DFT-PBEsol gives Cs2O3Pb [Cmcm, orthorhombic] (+3% (001) biaxial strain, out-of-plane dimension fixed) a mean biaxial stress (tension positive) of 2.397 GPa. vdW-DF-cx predicts that 2H-Se2W [P63/mmc, hexagonal] (-0.8% axial strain in the [1-100] direction) has a volume of 20.4 Å³ per atom. Experiment gives unstrained Se2W (P63/mmc) a volume of 20.15 Å³/atom (diffraction). DFT-r2SCAN gives GaInN2 [P-6m2, hexagonal] an a-axis length of 3.573 Å, a c-axis lattice parameter of 4.769 Å, a crystal density of 6.696 g/cc, a mean distance to the closest neighbouring atom of 2.063 Å and a minimum nearest-neighbour distance for Ga of 2.063 Å. DFT (LDA) gives a sheet of Ge4SSeTe2 (+1% biaxial strain in its plane) a hole eff. mass (directional harmonic avg.) of 0.119 m0, a strain energy E_s of 1.773 meV/atom and a mean in-plane 2D stress (positive = tensile) of 1.486 N/m. DFT-PBEsol predicts that Ag2Cs2Se4Ti [P42/mcm, tetragonal] has a minimum optical phonon frequency ω_min at the Γ point (imaginary modes negative) of 26.20 cm^-1, a mean clamped-ion dielectric constant of 5.668 and a direction-averaged n(0) of 2.381. DFT-r2SCAN gives GeRu4Si [P-6m2, hexagonal] (P = 6 GPa) (remark: doubtful) a net spin moment of 0.40 μ_B/atom. PBE+D3(BJ) gives Se5SnTe3W3 [Pm, monoclinic] (-3% axial strain in the [010] direction) a DOS near E_F (about ±0.4 eV) of 0.282 states/eV per atom, a strain energy E_s of 8.857 meV/atom and a uniaxial normal stress (compression negative) of -4.190 GPa. DFT-PBEsol gives CdHgTe3Zn [Imm2, orthorhombic] an a-axis length of 4.492 Å, a b lattice parameter of 4.499 Å, a c-axis lattice parameter of 19.09 Å, a crystal density of 6.551 g/cc and a mean distance to the closest neighbouring atom of 2.729 Å. DFT-PBE gives CdS2Zn [P-6m2, hexagonal] (in the HgZnS2 lattice) a theoretical E_g^dir of 1.000 eV. PBE+D3(BJ) predicts that CdCu2O4Sn [C2/m, monoclinic] ((001) biaxial strain, ε = +2%) has a volume of 14.7 Å³ per atom. CHGNet 0.3.0 (machine-learned potential) gives wurtzite CdS [P63mc] (+4.5% shear strain between [0001] and [1-100]) a minimum optical phonon frequency ω_min at the Γ point (imaginary modes negative) of 41.34 cm^-1. DFT-PBE gives Hf3O16Ti2Zr3 [C2, monoclinic] ((010) biaxial strain, ε = +1%) an a-axis length of 11.62 Å, a b lattice parameter of 5.035 Å, a c-axis lattice parameter of 10.21 Å, a crystal density of 7.069 g/cc, a mean distance to the closest neighbouring atom of 1.985 Å and a shortest Ti nearest-neighbour distance of 1.846 Å.